DFT results

At the MACE-MPA-0 (machine-learned potential) level, HfSnSi2O8 (I-4m2) shows a shear modulus (Hill average) of 90.90 GPa, a Young's modulus (Hill average) of 237.6 GPa, an elastic constant C11 of 361.4 GPa, an elastic constant C12 of 69.27 GPa, an elastic constant C13 of 143.4 GPa and an elastic constant C33 of 444.5 GPa.

At the rSCAN level, Au₂Y (P6/mmm, #191) (at 3 GPa) (remark: doubtful) shows a mean Fermi velocity of 5.352 10⁵ m/s.

According to PBE0@PBE, ordered In₀.₅Al₀.₅P₀.₅As₀.₅ (P3m1, #156) (+0.5% biaxial strain in the (0001) plane) has a computed band gap of 2.6 eV.

At the LDA level, GeSc₄Te₇ (P3̄m1, #164) shows a formation energy of -1.0 eV/atom.

According to r2SCAN, Zn₂HgSeTe₂ (P3m1, #156) (+4.5% biaxial strain in the (10-10) plane) has an energy relative to the unstrained cell of 29.41 meV/atom and a mean in-plane stress, positive in tension of 3.481 GPa.

At the r2SCAN level, CuCrC2O6 (R-3) shows a largest spin moment on one atom of 3.010 μB.

According to r2SCAN, ordered PdSi₀.₂₅Ge₀.₇₅ (Pm, #6) (at 5 GPa) has a computed band gap of 0.0 eV.

According to rev-vdW-DF2, BN (P-6m2) (+4.5% biaxial strain in the (0001) plane) (remark: doubtful) has a hole mass (harmonic mean over directions) of 0.995 m_e.

According to r2SCAN0, TiLa₂SrO₆ (R32, #155) has a computed smallest direct gap of 4.594 eV.

At the PBEsol level, ordered Ta₀.₅Nb₀.₅P (Imm2, #44) (-0.5% uniaxial strain along [010]) shows a longest distance from P to its first shell of neighbours of 2.520 Å and a mean transverse strain of 0.161 %.

According to GFN1-xTB (tight binding), ordered InP₀.₅As₀.₅ (P4̄m2, #115) has an elastic constant C44 of 23.53 GPa, a Poisson's ratio (Hill average) of 0.359, a Vickers hardness (empirical estimate) of 2.826 GPa, a longitudinal speed of sound in a polycrystal of 4.081 km/s, a transverse speed of sound in a polycrystal of 1.915 km/s and an elastic Debye temperature of 213.2 K.

Experiment gives unstrained WSe2 (P63/mmc) a band gap of 1.2 eV (indirect). According to r2SCAN0, 2H-tungsten(IV) selenide (-2% biaxial strain in the (0001) plane) has a computed band gap of 2.2 eV.

In experiments on LaAlO3 (Pm-3m) at ambient pressure, the volume is 11.08 Å³/atom (diffraction). According to r2SCAN+D3(BJ), cubic perovskite lanthanum aluminum oxide (at 6 GPa) has a volume of 11 Å³/atom.

According to PBEsol, ordered PtGe₀.₅Si₀.₅ (P4mm, #99) has a density of states within about 0.2 eV of the Fermi level of 0.160 states/eV per atom and a mean Fermi velocity of 7.797 10⁵ m/s.

According to LDA, B₂SbAs (P4̄m2, #115) has a shear modulus (Hill average) of 103.0 GPa, a Young's modulus (Hill average) of 239.6 GPa, an elastic constant C11 of 266.9 GPa, an elastic constant C12 of 21.20 GPa and an elastic constant C13 of 64.55 GPa.

At the r2SCAN level, ordered AlAs₀.₅Sb₀.₅ (P4̄m2, #115) (-3% uniaxial strain along [100], other dimensions held) shows a hole mass (harmonic mean over directions) of 0.227 m_e, an energy relative to the unstrained cell of 9.221 meV/atom and a uniaxial stress, positive in tension of -3.874 GPa.